DFT results

According to optPBE-vdW, Cd<sub>5</sub>OS<sub>4</sub> [I-4m2, #119] (remark: doubtful: it includes the strain energy of another functional's geometry) has a formation energy from the elements of -0.79 eV atom⁻¹.

At the HISS level, the (100) surface of TiIrCoGe [I-4m2] (3.8 Å film) (remark: doubtful: it includes the strain energy of another functional's geometry) shows a surface energy per unit area of 2.39 J m⁻².

At the mBEEF level, Al<sub>3</sub>Pd<sub>2</sub>RhHf<sub>3</sub> [P-62m, #189] (remark: doubtful: it includes the strain energy of another functional's geometry) shows a formation energy from the elements of -0.88 eV atom⁻¹.

At the HLE17 level, a S-for-P substitution (S<sub>P</sub>) (site 1 of 2) in Ir<sub>2</sub>YLaP<sub>2</sub>O<sub>2</sub> [P4mm, #99] (1 in 8) shows a DOS within ~0.4 eV of E<sub>F</sub> of 0.335 states/eV per atom.

According to HSE06, GaHf<sub>4</sub>GeC<sub>2</sub> [P-6m2, #187] has a DOS within ~0.4 eV of E<sub>F</sub> of 0.266 states/eV per atom.

At the HSE12s level, a Cd-for-Al substitution (Cd<sub>Al</sub>) (8-fold site) in Al<sub>3</sub>Ni<sub>4</sub>Hf [R-3m, #166] (1 in 12) shows a DOS within ~0.4 eV of E<sub>F</sub> of 0.355 states/eV per atom.

According to mBEEF, NiYbC<sub>2</sub> [Amm2, #38] (remark: 4f moments left out) has a DOS within ~0.2 eV of E<sub>F</sub> of 0.089 states/eV per atom and a highest spin moment of any atom of 0.000 μ_B.

At the PBEsol level, Au<sub>4</sub>Cd<sub>2</sub>Mg<sub>2</sub>Ba<sub>3</sub> [Imm2, #44] shows an average volume per atom of 26.2 Å³/atom.

According to HISS, Ga<sub>6</sub>CoBa [P4/mmm, #123] has a DOS within ~0.4 eV of E<sub>F</sub> of 0.311 states/eV per atom, an isotropic shear modulus μ (Hill approximation) of 42.89 GPa, a polycrystalline Young's modulus (Hill) of 108.4 GPa, a c<sub>11</sub> of 139.0 GPa, a c<sub>12</sub> of 35.53 GPa and a c<sub>13</sub> of 50.69 GPa.

According to MACE-MPA-0 (machine-learned potential), Ni<sub>3</sub>PtCo<sub>2</sub>V<sub>2</sub> [I4mm, #107] has an average volume per atom of 12.1 Å³/atom.

At the PBEsol+DMFT level, the (110) surface plane of AlNbC [P4/nmm, #129] (4.4 Å film) shows a largest local d moment surviving at long times in the paramagnet of 0.094 μ_B, a largest instantaneous d-shell magnetic moment of 1.688 μ_B and a quasiparticle mass renormalization of 1.060.

At the r²SCAN level, a neutral Fe-on-Ni antisite (Fe<sub>Ni</sub>) (next to 2 Fe, 2 Mn, 6 Ni and 2 Pd) in Ni<sub>3</sub>Pd<sub>3</sub>FeMn [P4mm, #99] (32-atom cell) shows a DOS within ~0.4 eV of E<sub>F</sub> of 0.550 states/eV per atom, a near-E<sub>F</sub> spin polarization of -46.95 %, a net magnetic moment of the simulation cell (spin only) of 43.18 μ_B and a highest spin moment of any atom of 4.062 μ_B.

According to SevenNet-0 (machine-learned potential), the (100) surface plane of PdRhLaSbAs [P4/nmm, #129] (4.5 Å film) has a surface energy per unit area of 0.72 J m⁻².

According to PBEsol, the (11-20) surface of CsRbZn2P2 [P-3m1] (4.1 Å film) has a surface energy per unit area of 0.38 J m⁻².

At the r²SCAN level, GaF3 [R-3m] shows an electron effective mass of 0.42 m_0.

At the r²SCAN level, GaCsBr<sub>4</sub> [Pnma, #62] shows a formation energy from the elements of -1.55 eV atom⁻¹.

At the r²SCAN level, the (10-10) surface of SrAu2AgZn2 [P-3m1] (11.6 Å film) shows a mean NN distance of 2.686 angstrom, a slab thickness between the outermost nuclei of 10.01 angstrom and a shortest interatomic distance d<sub>min</sub> of 2.548 angstrom.

According to rev-vdW-DF2, a substitutional Cl dopant (Cl<sub>P</sub>) in black P (1 in 24) (remark: doubtful: it relaxed to a cell whose proportions differ from the given one's by over 8%) has a DOS within ~0.4 eV of E<sub>F</sub> of 0.243 states/eV per atom.

According to r²SCAN+D3(BJ)-ATM, a neutral F interstitial in AlSeO4F [P-1] (28-atom cell) has a net magnetic moment of the simulation cell (spin only) of 1 μ_B and a highest spin moment of any atom of 0.580 μ_B.

At the r²SCAN level, a Zn-for-Ag substitution (Zn<sub>Ag</sub>) (8-fold site) in CuAg<sub>3</sub>La<sub>4</sub> [P4/mmm, #123] (1 in 12) shows a DOS within ~0.4 eV of E<sub>F</sub> of 0.960 states/eV per atom.

According to HSE06, Ir<sub>2</sub>K<sub>3</sub>O<sub>6</sub> [R-3, #148] (remark: doubtful) has a calculated maximum gap around the Fermi energy of 0.549 eV.

According to TM, a Ga-for-Al substitution (Ga<sub>Al</sub>) (10-fold site) in Al<sub>8</sub>V<sub>4</sub>Sc [I4/mmm, #139] (1 in 16) has a DOS within ~0.4 eV of E<sub>F</sub> of 0.674 states/eV per atom.

At the MACE-MPA-0 (machine-learned potential) level, Cu<sub>3</sub>Ir [R-3m, #166] shows a formation energy from the elements of 0.06 eV atom⁻¹.

According to WC, FeMn [P-3m1, #164] has a DOS within ~0.4 eV of E<sub>F</sub> of 1.130 states/eV per atom.

According to r²SCAN, the (110) surface plane of RhTlFr<sub>2</sub>F<sub>6</sub> [Fm-3m, #225] (6.5 Å film) has an electron affinity of 2.53 eV.

At the HSE06 level, the (10-10) surface plane of ZnCuY [P-62m, #189] (6.1 Å film) shows an E<sub>vac</sub> − E<sub>F</sub> of 2.92 eV.

According to r²SCAN+rVV10, the (010) surface plane of TiSi [Cmmm, #65] (12.4 Å film) has a DOS within ~0.2 eV of E<sub>F</sub> of 0.637 states/eV per atom.

According to rev-vdW-DF2, InS [Cmcm] has a calculated band gap of 0.55 eV. When InS (orthorhombic, Pnnm) is measured, the band gap is 2.11 eV (single crystal, 10 K, optical absorption).

According to r²SCAN, the neutral As vacancy (V<sub>As</sub>) in Sc<sub>2</sub>AsSe [P4/mmm, #123] (32-atom cell) has a DOS within ~0.4 eV of E<sub>F</sub> of 0.451 states/eV per atom.

At the HSE06 level, the (10-10) surface plane of VCaGe<sub>3</sub> [P6<sub>3</sub>/mmc, #194] (21.3 Å film) (remark: doubtful: it includes the strain energy of another functional's geometry) shows a surface energy per unit area of 0.90 J m⁻².

At the r²SCAN level, a Nb-for-Cr substitution (Nb<sub>Cr</sub>) (site 2 of 2) in Cr<sub>2</sub>AgScO<sub>8</sub> [I-4m2, #119] (1 in 6) shows an a-axis length of 6.938 angstrom, a lattice parameter c of 6.217 angstrom, a mean dopant-site bond length (CN = 4) of 1.848 angstrom and a change in average atomic volume of 1.103 %.

According to PBEsol, Cd<sub>2</sub>BeSeTe<sub>2</sub> [Imm2, #44] has an electron effective mass of 0.10 m_0.